DFT results

At the AM05 level, Mg<sub>7</sub>Ti (P-6m2) ((0001) biaxial strain, ε = +0.75%) shows a magnetic moment of 0.2 μB per atom.

At the WC level, zinc-blende ZnS (remark: without LO-TO splitting) shows an ω<sub>max</sub>(Γ) of 287 cm⁻¹. Measurements on it find a highest zone-centre phonon of 278 cm⁻¹ (at 16 K, by Raman scattering).

At the r²SCAN+D3(BJ) level, Ga2CS (R3m) (+1% uniaxial strain along [0001]) shows an E<sub>strain</sub> of 0.682 meV per atom and a uniaxial tensile stress (negative in compression) of 1.426 GPa.

According to DFT-PBE, Li<sub>2</sub>AgGe (R-3m) (3 GPa) has an average volume per atom of 15 A^3/atom. In the lab, Li2AgGe (R-3m) at ambient pressure shows a volume of 15.20 Å³/atom (150 K, diffraction).

At the optB86b-vdW level, KCaLuH<sub>6</sub> (P-6m2) (remark: doubtful) shows an electron effective mass of 0.71 m_e.

At the PBE+U level, K<sub>2</sub>ZnCrF<sub>7</sub> (Imma) shows an average volume per atom of 15 A^3/atom.

According to optB88-vdW, Mo3ReS6Se2 (Cm) has an average DOS within approximately ±0.4 eV of the Fermi level of 0.279 states/eV per atom.

According to LAK, corundum-type In<sub>2</sub>O<sub>3</sub> (R-3c) ((0001) biaxial strain, ε = +2.4%) has an average volume per atom of 13 A^3/atom. Measurements on unstrained In2O3 (R-3c) find a volume of 12.61 Å³/atom (diffraction).